* Ge2CO6 (C222), under 5 GPa: r²SCAN volume 12.5 Å³/atom
* YNi3B4O12 (R32): PBE+U volume 10.1 Å³/atom
* InGaNAs (Cm): PET-MAD-S 1.6 (machine-learned potential) volume 19.0 Å³/atom
* Zn2SiO4 (I-42d), -3% biaxial strain in the (001) plane: rigid-ion Morse (force field) volume 11.1 Å³/atom [measured: unstrained Zn2SiO4 (R-3): volume = 12.42 Å³/atom (diffraction)]
* In3GaPSb3 (Amm2): PET-MAD-S 1.6 (machine-learned potential) volume 31.0 Å³/atom
* thortveitite (Sc2Si2O7) (C2/m): PET-OMat-S+D3(BJ) (machine-learned potential) volume 11.6 Å³/atom [measured: volume = 11.47 Å³/atom (diffraction)]
* AlSb (Pa-3): r2SCAN+D3(BJ) volume 26.6 Å³/atom [measured: AlSb (F-43m): volume = 28.86 Å³/atom (diffraction)]
* SrHfO3 (P4/mbm), -1.5% equibiaxial strain in (110): GGA-PBE volume 13.6 Å³/atom
* Mn5FeSn2 (Amm2): MACE-MPA-0 (machine-learned potential) volume 14.2 Å³/atom
* TiO2 (Fd-3m): RPBE volume 25.0 Å³/atom [measured: TiO2 (P42/mnm): volume = 10.41 Å³/atom (diffraction)]
* InVSe4 (P21/c), +1% uniaxial strain along [010]: GGA-PBEsol volume 21.2 Å³/atom
* NbS2 (R3m), under 8 GPa: PBE+D3(BJ) volume 16.6 Å³/atom
* Bi3SbTe6 (R3m), +1% equibiaxial strain in (0001): PBE+D3(BJ) volume 33.4 Å³/atom
* Ti8Al4CN3 (P-3m1), -1% biaxial strain in the (0001) plane: GGA-PBEsol volume 12.9 Å³/atom
* CuAlO2 (I-42d), +0.8% biaxial strain in the (001) plane: SevenNet-0 (machine-learned potential) volume 11.5 Å³/atom [measured: unstrained CuAlO2 (R-3m): volume = 10.04 Å³/atom (diffraction)]
* MoVTe4 (P-6m2): rev-vdW-DF2 volume 25.2 Å³/atom
* TaSiC2 (R3m): vdW-DF-cx volume 12.4 Å³/atom
* NaAuBr2 (R-3m), under 2 GPa: WC volume 23.3 Å³/atom
* TlInClBr (P4mm): MACE-MPA-0 (machine-learned potential) volume 32.7 Å³/atom
* Ba2LaSbO6 (C2/m): PET-OMat-S (machine-learned potential) volume 16.6 Å³/atom
* 2H-AlP: AM05 volume 20.5 Å³/atom
* AgIn3 (I4/mmm), +2% biaxial strain in the (001) plane: MACE-MPA-0 (machine-learned potential) volume 24.6 Å³/atom
* MoZrSe4 (P-6m2): LDA volume 21.2 Å³/atom
* Mg4SSeTe2 (P-42m), -0.5% equibiaxial strain in (001): GGA-PBEsol volume 28.4 Å³/atom
* Bi6Te5Se (P3m1), -1% equibiaxial strain in (0001): GFN1-xTB (tight binding) volume 29.9 Å³/atom
* cubic perovskite BaNbO3 (Pm-3m), +1.5% uniaxial strain along [110]: CHGNet 0.3.0 (machine-learned potential) volume 14.4 Å³/atom [measured: unstrained BaNbO3 (Pm-3m): volume = 13.18 Å³/atom (diffraction)]
* GaB5N4P2 (Amm2): r2SCAN+D3(BJ) volume 12.1 Å³/atom
* Hf2W2N5 (C2/m): LDA volume 11.0 Å³/atom
* BeMn2S2Se (P3m1): MACE-MPA-0 (machine-learned potential) (remark: not the ground state) volume 19.9 Å³/atom
* PbGeCSi (R3m): GGA-PBEsol volume 17.8 Å³/atom
* LaSc2BiO6 (R32): SevenNet-0 (machine-learned potential) volume 13.6 Å³/atom
* Ruddlesden-Popper Sr2TiO4 (I4/mmm), at 6 GPa: rigid-ion Morse (force field) volume 13.2 Å³/atom [measured: Sr2TiO4 (I4/mmm) at ambient pressure: volume = 13.58 Å³/atom (diffraction)]